First-principles data

InNbS4 (R-3m) by PET-OMat-S (machine-learned potential) -> bulk modulus B0 78 GPa
Cu (Fm-3m), -0.8% uniaxial strain along [110] by PET-OMat-S (machine-learned potential) -> volume per atom 11.8 Å^3/atom [observed: unstrained Cu (Fm-3m): volume = 11.81 Å³/atom (diffraction)]
SbAuNAs (R3m), at 3 GPa by DFT-r2SCAN -> N(EF) 0.259 states/eV per atom, average band velocity magnitude at EF 5.259 10⁵ m/s
SrSe (Fm-3m), +3.6% shear deformation between [001] and [110] by DFT (LDA) -> wavenumber of the lowest-lying optical phonon at the Brillouin zone centre (negative if imaginary) 141.3 1/cm, average ε∞ 5.573, static refractive index n(0) averaged over directions 2.361 [observed: unstrained SrSe (Fm-3m): refractive index = 2.22 (at 589 nm); unstrained SrSe (rock-salt, Fm-3m): electronic permittivity = 4.9]
ordered Sc0.5In0.5N (P4/mmm) by DFT-PBEsol -> volume per atom 11.9 Å^3/atom
La3Ag (P63/mmc) by PET-MAD-S 1.6 (machine-learned potential) (remark: doubtful: it relaxed to a cell whose proportions differ from the given one's by over 8%) -> volume per atom 29.6 Å^3/atom
BiAsSeTe2 (R3m) by optB88-vdW -> wavenumber of the lowest-lying optical phonon at the Brillouin zone centre (negative if imaginary) 39.76 1/cm
B5N2P3 (Imm2) by DFT-PBEsol (remark: doubtful) -> mh* (harmonic average over directions) 0.294 m0